Calculated properties

1. PdTi5 (Cmmm), [100] axis strained uniaxially by +1%: MEAM (force field) atomic volume 16.7 Å^3/atom
2. Cu2SiS2Te (Imm2): r2SCAN meta-GGA atomic volume 20.1 Å^3/atom
3. Ag2Al (Cmmm): r2SCAN+D3(BJ)-ATM atomic volume 16.3 Å^3/atom
4. Tl2SnHg2Te4 (C2/m): r2SCAN meta-GGA atomic volume 33.8 Å^3/atom
5. Ag2BaF8Ti (P2/m), (100)-plane biaxial strain: +0.75%: PBEsol+U atomic volume 15.5 Å^3/atom
6. Sr2ScNbO6 (R-3): HSE06 hybrid DFT atomic volume 13.0 Å^3/atom
7. 2H delafossite CuO2Y: PET-OMat-S (machine-learned potential) atomic volume 15.6 Å^3/atom
8. Ti3N (R-3c): PET-MAD-S 1.6 (machine-learned potential) atomic volume 13.8 Å^3/atom
9. Cl6CsInPb (P312), [11-20] axis strained uniaxially by -2.4%: AM05 atomic volume 37.5 Å^3/atom
10. layered perovskite K2O7SrTa2, at 6 GPa: r2SCAN meta-GGA atomic volume 13.7 Å^3/atom; vs experiment: K2O7SrTa2 (I4/mmm) at ambient pressure: volume 14.42 Å³/atom (diffraction)
11. ordered Cd0.5Mg0.5Se0.25Te0.75 (R3m): MS1 atomic volume 32.8 Å^3/atom
12. MoW3O12 (Pm), +1.6% biaxial strain in the (001) plane: r2SCAN meta-GGA atomic volume 14.3 Å^3/atom
13. AgInSn8 (C222): MS-B86bl atomic volume 26.7 Å^3/atom
14. Co2MnSn (P4/mmm): r2SCAN meta-GGA atomic volume 13.3 Å^3/atom; vs experiment: Co2MnSn (Fm-3m): volume 13.57 Å³/atom (diffraction)
15. HfSe (P-6m2): r2SCAN meta-GGA atomic volume 19.3 Å^3/atom
16. C2Hf2Zr (R-3m): HSEsol atomic volume 14.9 Å^3/atom
17. CuIn3Mg3Ni2 (P-62m): HSE06 hybrid DFT atomic volume 17.1 Å^3/atom
18. HfZr3Al4 (Cm): GGA-PBEsol atomic volume 19.0 Å^3/atom
19. black phosphorus (P): r2SCAN+D3(BJ) atomic volume 19.4 Å^3/atom; vs experiment: volume 19.03 Å³/atom (293 K, diffraction)
20. FeGeOsRh (F-43m): HSE06 hybrid DFT atomic volume 13.5 Å^3/atom
21. HgNaPS4 (I-4): DFT-LDA atomic volume 25.1 Å^3/atom
22. 8H-SZn, (10-10)-plane biaxial strain: -3.6%: HISS atomic volume 18.8 Å^3/atom; vs experiment: unstrained SZn (8-layer polytype, P63mc): volume 19.71 Å³/atom (diffraction)
23. NiPdZr4 (I422): r2SCAN meta-GGA atomic volume 19.2 Å^3/atom
24. ordered Ba0.75Ca0.25O (Cmmm): SOGGA atomic volume 18.8 Å^3/atom